Simulation summary

Calculations on CdZnS2 (P3m1) with DFT-PBE yield a volume of 23.1 Å³ per atom. With DFT-PBE, we obtain for LaNi2SnGe (I4mm, No. 107) an energy of formation of -0.59 eV per atom. Calculations on ordered W0.25Mo0.75Ni (P-6m2, No. 187) with DFT-PBE yield a density of states within about 0.2 eV of the Fermi level of 1.013 states/eV per atom. With DFT-PBE, we obtain for HfSc3N4 (Pm-3m, No. 221) (+1.5% uniaxial strain along [001]) a density of states within about 0.2 eV of the Fermi level of 0.150 states/eV per atom, an energy relative to the unstrained cell of 2.929 meV/atom and a uniaxial stress, positive in tension of 5.316 GPa. As measured, Cu2S (P43212) has a volume of 15.02 Å³/atom (diffraction). With DFT-r2SCAN, we obtain for Cu2S (Pn-3m, No. 224) a volume of 19.7 Å³ per atom. Calculations on RuPdZnPb (P4mm) (+1.6% biaxial strain in the (001) plane, other dimensions held) with DFT-PBE yield a density of states within about 0.2 eV of the Fermi level of 0.446 states/eV per atom, a mean Fermi velocity of 4.582 10⁵ m/s, an energy relative to the unstrained cell of 7.271 meV/atom and a mean in-plane stress, positive in tension of 3.917 GPa. With DFT-PBE, we obtain for B3 AlP (-1.6% biaxial strain in the (001) plane) a lowest optical phonon at the zone centre (negative if imaginary) of 434.4 cm⁻¹. With DFT-PBE, we obtain for Si2CGe (P3m1, No. 156) (-2.25% uniaxial strain along [0001], other dimensions held) a density of states within about 0.4 eV of the Fermi level of 0.166 states/eV per atom, an energy relative to the unstrained cell of 6.635 meV/atom and a uniaxial stress, positive in tension of -6.372 GPa. With MACE-MPA-0 (machine-learned potential), we obtain for TaNb3Sb4 (Pmm2) a lowest optical phonon at the zone centre (negative if imaginary) of 58.60 cm⁻¹. Calculations on NbWSi4 (P2_1/m, No. 11) (-1.2% biaxial strain in the (001) plane) with DFT-PBEsol yield a longest distance from W to its first shell of neighbours of 2.652 Å and a strain normal to the (001) plane of 0.378 %. With DFT-PBE, we obtain for TiOHCl (Pmm2, No. 25) a density of states within about 0.2 eV of the Fermi level of 0.384 states/eV per atom, a mean Fermi velocity of 2.362 10⁵ m/s, a spin polarisation near the Fermi level of -3.63 % and a largest spin moment on one atom of 0.717 μB. With DFT-PBEsol, we obtain for ordered In0.5Ga0.5Sb (C222, No. 21) an energy of formation of 0.00 eV per atom. Calculations on AgCu3In2 (Amm2, No. 38) with PW91 yield a theoretical band gap of 0.00 eV. Calculations on AgTaO3 (R-3c) (-1.5% uniaxial strain along [0001]) with DFT-HSE06 yield a theoretical smallest direct gap of 3.326 eV. Calculations on MnFePtPd (Cmmm, No. 65) (on the lattice of MnFePtNi) with DFT-PBEsol yield a theoretical band gap of 0.00 eV. Calculations on TiVO4 (P2_1/c, No. 14) with DFT-HSE06 yield a net moment of 0.17 μB per atom. Calculations on MgZn2S2Se (Imm2, No. 44) with PET-MAD-S 1.6 (machine-learned potential) yield a lowest optical phonon at the zone centre (negative if imaginary) of 76.29 cm⁻¹. Calculations on BaPbHf2O6 (P4/mmm, No. 123) with DFT-PBEsol yield an energy of formation of -2.96 eV per atom. In experiments on unstrained SiC (P63mc), the volume is 10.34 Å³/atom (diffraction). Calculations on wurtzite SiC (-0.5% biaxial strain in the (0001) plane) with GFN1-xTB (tight binding) yield a volume of 11.2 Å³ per atom. Calculations on Ti2CN (P4/mmm) with DFT-PBE (remark: without LO-TO splitting) yield a top optical phonon of 594 cm⁻¹. With CHGNet 0.3.0 (machine-learned potential), we obtain for Be12Pt (I4/mmm) (+2.25% uniaxial strain along [001], other dimensions held) (remark: without LO-TO splitting) a top optical phonon of 616 cm⁻¹. Calculations on GaBAsSb (P3m1, No. 156) with DFT-PBE yield a density of states within about 0.2 eV of the Fermi level of 0.376 states/eV per atom and a mean Fermi velocity of 8.855 10⁵ m/s. Calculations on LaLuAl2O6 (I-42m) (+2% uniaxial strain along [110], other dimensions held) with MACE-MPA-0 (machine-learned potential) yield an energy relative to the unstrained cell of 3.787 meV/atom and a uniaxial stress, positive in tension of 5.572 GPa. Calculations on Sb4O5S5 (P-1, No. 2) with DFT-PBEsol yield a density of 3.934 g/cm³, a mean distance to the nearest neighbour of 2.154 Å, a lattice constant a of 5.167 Å, a lattice constant b of 5.226 Å, a lattice constant c of 11.90 Å and a mean distance from the Sb site to its first shell of neighbours of 1.945 Å.